DFT results

D019 Mn3Ge, +1.5% [0001] uniaxial strain; MACE-MPA-0 (machine-learned potential); average volume per atom: 12 Å³ per atom
ZrTi2Si2 (space group P4/mbm); PBEsol; average volume per atom: 16 Å³ per atom
YNiGe (space group P6_3/mmc); r2SCAN; average volume per atom: 18 Å³ per atom
CuAuAl2S4 (space group I-4), under 2 GPa; PBEsol; average volume per atom: 19 Å³ per atom
KInCl3 (space group R3); PBEsol; average volume per atom: 31 Å³ per atom
ZrSn3S7Te (space group P3m1); r²SCAN+rVV10; average volume per atom: 24 Å³ per atom
hexagonal close-packed ruthenium, -0.75% [11-20] uniaxial strain; LAK; average volume per atom: 14 Å³ per atom; vs measured: unstrained Ru (P63/mmc): volume = 13.57 Å³/atom (diffraction)
Be5Fe (space group F-43m), FM ordering; r2SCAN; average volume per atom: 8 Å³ per atom
CuAl3 (space group P6_3/mmc); PBEsol; average volume per atom: 16 Å³ per atom
AgNiSn (space group F-43m); WC; average volume per atom: 18 Å³ per atom
SrCaPdNiAs4 (space group P1), +0.5% [100] uniaxial strain; MACE-MPA-0 (machine-learned potential); average volume per atom: 21 Å³ per atom
Hf3Fe4Ga (space group R-3m); vdW-DF2; average volume per atom: 15 Å³ per atom